Computed values

We ran WC on SrHfO3 in Cmcm (+1% uniaxial strain along [100]) and found that its computed lowest direct band-gap energy E_dir is 3.996 eV. When SrHfO3 (Pnma) is measured, the band gap is 6.1 eV (film, spectroscopic ellipsometry).

When CaTiO3 in P4mm is calculated with DFT (r2SCAN), the ΔE_f is -3.4 eV per atom. As measured, CaTiO3 (monoclinic) has a formation enthalpy of -1662 kJ/mol.

When CoNiSi2 in P21 is calculated with DFT (PBEsol), the average volume per atom is 11 A^3/atom.

We ran DFT (PBEsol) on HfCoNi2Si4 in Pm (ε_[100] = -2%, uniaxial) and found that its average volume per atom is 13 A^3/atom.

When Ba8Pb2AsP in Amm2 is calculated with PBEsol+D3(BJ) (remark: doubtful: it includes the strain energy of another functional's geometry), the ΔE_f is -0.6 eV per atom.

We ran DFT (PBEsol) on NiCu in P-6m2 (remark: doubtful) and found that its electronic density of states near the Fermi level (within about 0.2 eV) is 1.262 states/eV per atom.

When InAl2Sb3 in P1 (ε = +4.5% along [001], all other strain components zero) is calculated with DFT (r2SCAN), the ⟨d_NN⟩ is 2.730 Å, the shortest Sb–neighbor distance in the first coordination shell is 2.667 Å and the largest Sb–ligand distance in the first coordination shell is 2.892 Å.

When HfWC in P3m1 is calculated with vdW-DF2 (remark: without LO-TO splitting), the highest-frequency Γ mode without LO–TO splitting is 584 1/cm.